Simulation summary

Na2Si2O5 (space group P21/c) by r²SCAN -> static k value 5.0
KCu2ScB2S6 (space group #176) by HSE -> static k value 8.0
scandium tungsten oxide Sc2WO6 (space group #13) by r²SCANh -> static k value 27.5
Au4SiO8 (space group P-4m2) by r²SCANh -> static k value 7.4
chromium tungsten oxide CrWO5 (space group #85) by r²SCAN+U, with HSE06's ε∞ -> static k value 43.7
ordered Cd0.5Zn0.5P2 (space group #7) by HSEsol -> static k value 9.6
chalcopyrite ZnSiAs2 by r²SCANh -> static k value 11.8
Ba2Sc2O5 (space group Pbam) by r²SCAN -> static k value 17.7
neodymium gadolinium oxide NdGdO3 (space group #33) by r²SCAN, with HSE06's ε∞ -> static k value 22.4
chromium niobium oxide CrNbO4 (space group #113) by PBEsol+U -> static k value 45.7; vs measured: CrNbO4 (P42/mnm): static permittivity 22 (ceramic, at 4 GHz)
molybdenum oxide MoO3 (space group #2) by r²SCAN -> static k value 27.5; vs measured: MoO3 (phase not stated): static permittivity 12 (77 K, at 10 kHz)
gadolinium tungsten oxide Gd2W3O12 (space group #198) by r²SCAN, with HSE06's ε∞ -> static k value 6.0
lead zirconium titanium oxide Pb2ZrTiO6 (space group #160) by r²SCANh -> static k value 123.7; vs measured: PbZr0.5Ti0.5O3 (alloy, P4mm): static permittivity 641 (298 K, capacitance bridge)
delafossite AgScO2 (space group #166) by r²SCANh -> static k value 11.5
Mg7Si8O22(O2) (space group #12) by r²SCAN -> static k value 6.0
rubidium zirconium arsenide Rb2ZrAs2 (space group #72) by r²SCAN -> static k value 12.5